Computed values

## Mn$_3$Ir (P6$_3$/mmc)
DFT (r2SCAN) results
density of electronic states g(E) within roughly 0.2 eV on either side of the Fermi level: 1.072 states/eV per atom

## MnB$_4$ (Immm), opposite spins on successive (110) layers
DFT (PBE) results
density of electronic states g(E) within roughly 0.4 eV on either side of the Fermi level: 0.299 states/eV per atom
largest atomic spin magnetic moment: 0.000 μ_B

## AlBNP (Cm), -0.5% uniaxial strain along [001]
revPBE results
density of electronic states g(E) within roughly 0.2 eV on either side of the Fermi level: 0.132 states/eV per atom
strain energy E$_s$: 0.234 meV atom⁻¹
uniaxial normal stress (compression negative): -1.109 GPa

## Li$_2$HfMoO$_6$ (C2), biaxially strained by -2.4% in the (010) plane
PBE0@PBE results
calculated minimum direct band gap: 5.145 eV

## LuF$_3$ (P-3m1), -2.4% uniaxial strain parallel to [0001]
GW (G₀W₀@PBE) results
remark: doubtful
calculated minimum direct band gap: 7.397 eV

## Na$_2$TlScBr$_6$ (Fm-3m), at 8 GPa
DFT (PBEsol) results
lattice parameter a: 10.49 Å
mass density: 4.452 g/cm3
avg. NN distance r$_{NN}$: 2.760 Å
average of the 12 shortest interatomic distances from the Na site: 3.713 Å

## TiNb$_5$W$_2$C$_4$ (Pm), -0.8% uniaxial strain parallel to [001]
DFT (PBEsol) results
largest Nb–ligand distance in the first coordination shell: 2.195 Å
average transverse strain: 0.237 %

## HfMoN$_2$ (Imm2), -1% uniaxial strain parallel to [100]
DFT (PBE) results
lattice parameter a: 2.967 Å
length of lattice vector b: 11.60 Å
c lattice constant: 5.100 Å
mass density: 11.45 g/cm3
avg. NN distance r$_{NN}$: 2.207 Å
min. N–1NN distance: 2.192 Å

## NbAs (I41md), on the lattice of NbP
DFT (r2SCAN) results
Hill shear modulus: 112.9 GPa
E$_{VRH}$: 295.1 GPa
elastic stiffness c11: 399.5 GPa
elastic stiffness c12: 226.2 GPa
elastic stiffness c13: 189.3 GPa
elastic stiffness c33: 313.8 GPa

## Sc$_2$O$_2$Se (I4/mmm)
MACE-MPA-0 (machine-learned potential) results
volume per atom: 14.9 Å3/atom

## Hf2ZrSnTe8 (P2/m)
PBE+D3(BJ) results
volume per atom: 29.8 Å3/atom

## CoPdSbAs (Pmm2), biaxially strained by -1.2% in the (001) plane
DFT (r2SCAN) results
volume per atom: 16.8 Å3/atom

## ordered ZrGe$_{0.75}$Sn$_{0.25}$ (P3m1), biaxially strained by -1.2% in the (0001) plane
DFT (PBE) results
density of electronic states g(E) within roughly 0.2 eV on either side of the Fermi level: 0.605 states/eV per atom

## AgAl$_5$ (C2/m)
MACE-MPA-0 (machine-learned potential) results
remark: without LO-TO splitting
top zone-centre optical mode: 258 cm-1

## Cr2S3 (R-3), +0.8% uniaxial strain along [0001]
CHGNet 0.3.0 (machine-learned potential) results
volume per atom: 17.6 Å3/atom

## Sb$_2$SSeI$_2$ (Pmn2$_1$)
PBE+D3(BJ) results
remark: doubtful: the k-points may have missed a band edge, or a crossing of bands
effective mass of electrons: 0.33 m_e

## Al$_3$B$_5$As$_8$ (Pm)
PBE+D3(BJ) results
mean radius of the first coordination shell around the arsenic site: 2.074 Å

## AgAl$_7$ (P-6m2)
PET-OMat-S (machine-learned potential) results
elastic stiffness c44: 3.46 GPa
ν (Hill average): 0.435

## Ag2Cu3Al3 (C2/m), at 2 GPa
DFT (PBEsol) results
volume per atom: 13.9 Å3/atom

## chalcopyrite CuAlS2 (I-42d)
DFT-LDA results
volume per atom: 17.6 Å3/atom
experiment: volume 18.38 Å³/atom (diffraction)

## ordered Mo$_{0.25}$W$_{0.75}$ (Fm-3m), biaxially strained by -1% in the (001) plane
DFT (PBEsol) results
mass density: 17.48 g/cm3
avg. NN distance r$_{NN}$: 2.713 Å
min. Mo–1NN distance: 2.713 Å
largest Mo–ligand distance in the first coordination shell: 2.713 Å
lattice strain perpendicular to the (001) planes: 0.769 %

## SbTe$_4$ (P4/mcc), biaxially strained by +2.4% in the (001) plane
PET-OMat-S (machine-learned potential) results
strain energy E$_s$: 7.354 meV atom⁻¹
mean in-plane stress (negative in compression): 1.170 GPa

## ordered Mg$_{0.5}$Cd$_{0.5}$Sn$_{0.5}$Ge$_{0.5}$O$_3$ (R3)
SevenNet-l3i5 (machine-learned potential) results
elastic stiffness c44: 44.09 GPa
ν (Hill average): 0.306
polycrystalline longitudinal sound velocity: 5.969 km/s
transverse sound velocity v$_t$ of the polycrystalline aggregate: 3.156 km/s
elastic-constant Debye temperature T$_D$: 462.8 K

## Mo$_5$Ag$_2$ (Fmmm), biaxially strained by -1.5% in the (001) plane
PET-OMat-S (machine-learned potential) results
strain energy E$_s$: 8.386 meV atom⁻¹
mean in-plane stress (negative in compression): -5.672 GPa

## Zr$_2$TiO$_6$ (P-3m1), at 3 GPa
PET-MAD-S 1.6+D3(BJ) (machine-learned potential) results
volume per atom: 10.2 Å3/atom

## HfWCN (P3m1)
SevenNet-l3i5 (machine-learned potential) results
remark: without LO-TO splitting
top zone-centre optical mode: 751 cm-1

## α-quartz SiO$_2$ (P3$_2$21), biaxially strained by +1% in the (0001) plane
DFT (PBEsol) results
lattice parameter a: 5.008 Å
c lattice constant: 5.446 Å
mass density: 2.530 g/cm3
avg. NN distance r$_{NN}$: 1.621 Å
min. O–1NN distance: 1.621 Å
largest O–ligand distance in the first coordination shell: 1.624 Å
experiment: unstrained SiO2 (quartz, P3121): density 2.66 g/cm³ (specific gravity); unstrained SiO2 (α-quartz, P3221): a = 4.914, c = 5.405 Å

## BiRuTi$_2$O$_6$ (R3)
SevenNet-0 (machine-learned potential) results
bulk modulus K: 127 GPa

## ScSbSeTe2, sheet, +2.4% biaxial strain in its plane
optB88-vdW results
remark: doubtful
electron affinity: 4.96 eV

## ordered ZnS$_{0.875}$Se$_{0.125}$ (Pm), +3% uniaxial strain parallel to [010]
PET-MAD-S 1.6+D3(BJ) (machine-learned potential) results
volume per atom: 19.9 Å3/atom

## ordered Sn$_{0.5}$Si$_{1.5}$GeC (P3m1)
rVV10 results
E$_{form}$: 0.21 eV/atom

## Zr2FeSe2S2 (Cm)
SevenNet-l3i5+D3(BJ) (machine-learned potential) results
volume per atom: 19.8 Å3/atom